Calculated properties

Q: What does LDA give for ZnMnTe2 (Pnnm, orthorhombic)?
A: The unit cell dimension a is 5.372 Å, the unit-cell edge length b is 7.287 Å, the lattice constant c is 4.174 Å, the mass per unit volume is 7.632 g/cm³, the average nearest-neighbor distance is 2.694 Å and the shortest interatomic distance involving Zn is 2.686 Å.

Q: What does PBE give for Mn2PbSn2 (Cmce)?
A: The unit cell dimension a is 6.084 Å, the unit-cell edge length b is 20.36 Å and the lattice constant c is 6.839 Å.

Task: estimate the rev-vdW-DF2 result for MnBN2 (P-3m1, trigonal) (at 8 GPa).
Answer: unit cell dimension a 2.582 Å, lattice constant c 12.09 Å, mass per unit volume 4.459 g/cm³, average nearest-neighbor distance 1.622 Å and mean Mn-site bond distance (CN = 3) 1.753 Å

Task: estimate the LDA result for HFeSe2 (Pnnm, orthorhombic) (ε_biax = +1.5% in the (100) plane).
Answer: unit cell dimension a 5.100 Å, unit-cell edge length b 5.828 Å, lattice constant c 3.633 Å, mass per unit volume 6.607 g/cm³, average nearest-neighbor distance 1.866 Å and minimum first-shell coordination distance d_min of Se 1.700 Å

Task: estimate the PBE+U result for Co3MgRb4F12 (Im-3m, cubic).
Answer: unit cell dimension a 8.320 Å

Task: estimate the r2SCAN+D3(BJ) result for beta-bismuth monoiodide (C2/m, monoclinic).
Answer: unit cell dimension a 14.84 Å, unit-cell edge length b 4.374 Å, lattice constant c 10.62 Å, mass per unit volume 6.822 g/cm³, average nearest-neighbor distance 3.081 Å and lattice angle β of the conventional cell 108.4 degrees
In the lab, BiI (C2/m) shows a = 14.251, b = 4.43, c = 19.976 Å (single crystal, 300 K, single-crystal X-ray diffraction, on the paper's own axes).

Task: estimate the PBEsol result for AlGa3As4 (Pmm2, orthorhombic).
Answer: unit cell dimension a 4.024 Å, unit-cell edge length b 8.053 Å, lattice constant c 5.680 Å, mass per unit volume 4.834 g/cm³ and average nearest-neighbor distance 2.461 Å

Task: estimate the r²SCAN result for Ti2ZrBa3O9 (Cmm2, orthorhombic) (ε_biax = +0.8% in the (100) plane).
Answer: unit cell dimension a 5.694 Å, unit-cell edge length b 17.30 Å, lattice constant c 4.204 Å, mass per unit volume 5.957 g/cm³, average nearest-neighbor distance 2.122 Å and minimum first-shell coordination distance d_min of Zr 2.082 Å

Q: What does PBE+D3(BJ) give for TiMo2ReS8 (Imm2)?
A: The unit cell dimension a is 3.156 Å, the unit-cell edge length b is 23.84 Å, the lattice constant c is 5.508 Å, the mass per unit volume is 5.470 g/cm³, the average nearest-neighbor distance is 2.388 Å and the minimum first-shell coordination distance d_min of Ti is 2.384 Å.

Q: What does PBE give for TiTa2C3 (P-3m1, trigonal) (ε_biax = -0.75% in the (11-20) plane)?
A: The unit cell dimension a is 3.127 Å, the lattice constant c is 7.603 Å, the mass per unit volume is 11.43 g/cm³, the average nearest-neighbor distance is 2.195 Å, the minimum first-shell coordination distance d_min of C is 2.182 Å and the largest C–ligand distance in the first coordination shell is 2.234 Å.

Task: estimate the PBE result for Ho12Mn2Pb3 (I4/mmm).
Answer: unit cell dimension a 9.663 Å and lattice constant c 10.04 Å

Task: estimate the PBEsol result for NiAu2CdZn4 (R-3m).
Answer: unit cell dimension a 4.354 Å, lattice constant c 21.68 Å, mass per unit volume 11.57 g/cm³ and average nearest-neighbor distance 2.568 Å

Q: What does r²SCAN give for Sn3CuAu2 (P6_3/mmc, hexagonal) (ε_biax = -1.5% in the (0001) plane)?
A: The unit cell dimension a is 4.225 Å, the lattice constant c is 16.35 Å, the mass per unit volume is 10.69 g/cm³, the average nearest-neighbor distance is 2.698 Å, the minimum first-shell coordination distance d_min of Cu is 2.637 Å and the largest Cu–ligand distance in the first coordination shell is 2.719 Å.

Q: What does PBEsol give for FeCu5Se6 (P3m1, trigonal) (ε_biax = +1.5% in the (0001) plane)?
A: The unit cell dimension a is 3.895 Å, the lattice constant c is 17.41 Å, the mass per unit volume is 6.150 g/cm³, the average nearest-neighbor distance is 2.363 Å, the minimum first-shell coordination distance d_min of Se is 2.337 Å and the largest Se–ligand distance in the first coordination shell is 2.434 Å.

Task: estimate the PBE+D3(BJ) result for MoW3S8 (Pmm2, orthorhombic) (ε_biax = -1.5% in the (010) plane).
Answer: unit cell dimension a 3.105 Å, unit-cell edge length b 12.18 Å, lattice constant c 5.379 Å, mass per unit volume 7.380 g/cm³, average nearest-neighbor distance 2.395 Å and minimum first-shell coordination distance d_min of W 2.391 Å

Task: estimate the r²SCAN result for alpha-beryllium sulphate.
Answer: unit cell dimension a 4.493 Å, lattice constant c 6.914 Å, mass per unit volume 2.500 g/cm³ and average nearest-neighbor distance 1.497 Å
Measurements on it find a = 4.49, c = 6.9 Å (diffraction) and a density of 2.44 g/cm³ (298 K).